DFT results

DFT (r2SCAN) run on Ni2Pt3 (P-1) finished: volume per atom = 14 Å³/atom
r2SCANh run on BiCd2SbO6 (R3) finished: volume per atom = 14 Å³/atom
HSE06+D3 run on In2CrTe4 (C2/m) finished: volume per atom = 31 Å³/atom
r2SCAN+D4 run on LiBiBr4 (C2/m) finished: volume per atom = 31 Å³/atom
DFT (r2SCAN) run on HoCo2Ga3 (Cmcm) finished: volume per atom = 15 Å³/atom
DFT (r2SCAN) run on Pd4SnAs (P2_1/m) finished: volume per atom = 17 Å³/atom
B3LYP run on Cu8Al7VO16 (R-3m) finished: volume per atom = 10 Å³/atom
r2SCAN+rVV10 run on Cu2InSe3 (Cc) finished: volume per atom = 23 Å³/atom
DFT (r2SCAN) run on Sr2CaWO6 (Pmmn) finished: volume per atom = 14 Å³/atom; vs observed: Sr2CaWO6 (P21/c): volume 13.84 Å³/atom (293 K, diffraction)
r2SCAN+U run on CuNiMnO4 (P4_122) finished: volume per atom = 10 Å³/atom
DFT (r2SCAN) run on BaPt3Ga5 (Cmcm) finished: volume per atom = 19 Å³/atom
DFT (r2SCAN) run on Sr2Zn3O5 (Amm2) finished: volume per atom = 15 Å³/atom
DFT (r2SCAN) run on RhSi31B16P16 (C2) finished: volume per atom = 15 Å³/atom
DFT (r2SCAN) run on TbPd5Sb (P4/mmm) finished: volume per atom = 18 Å³/atom
DFT (r2SCAN) run on Y3Au4Ga7 (Immm) finished: volume per atom = 19 Å³/atom
r2SCAN+rVV10 run on chalcopyrite CuBSe2 (I-42d) finished: volume per atom = 17 Å³/atom
r2SCAN+rVV10 run on Bi2MgTiO6 (Pc) finished: volume per atom = 12 Å³/atom
DFT (r2SCAN) run on YNiGa (Pnma) finished: volume per atom = 18 Å³/atom
DFT (r2SCAN) run on Na2AgF4 (P2_1/c) finished: volume per atom = 13 Å³/atom
r2SCAN+rVV10 run on hcp Tm, no spin finished: volume per atom = 30 Å³/atom; vs observed: Tm (P63/mmc): volume 30.10 Å³/atom (diffraction)
DFT (r2SCAN) run on CaHfRu6B4 (Pmmm) finished: volume per atom = 13 Å³/atom
DFT (r2SCAN) run on Mn6FeSnN2 (Fm-3m) finished: volume per atom = 13 Å³/atom
r2SCAN+rVV10 run on Mg2HgZn2Se5 (C2) finished: volume per atom = 25 Å³/atom
hybrid DFT (HSE06) run on Bi16AlO18(SO3)7F (P1), no spin finished: volume per atom = 15 Å³/atom